{"compound": "CaMg2Sb2", "space_group": "P-3m1", "system": "+1.5% biaxial strain in the (0001) plane", "method": "WC", "volume per atom [Å³ per atom]": 28, "expt.": "unstrained CaMg2Sb2 (P-3m1): volume = 28.51 Å³/atom (diffraction)"}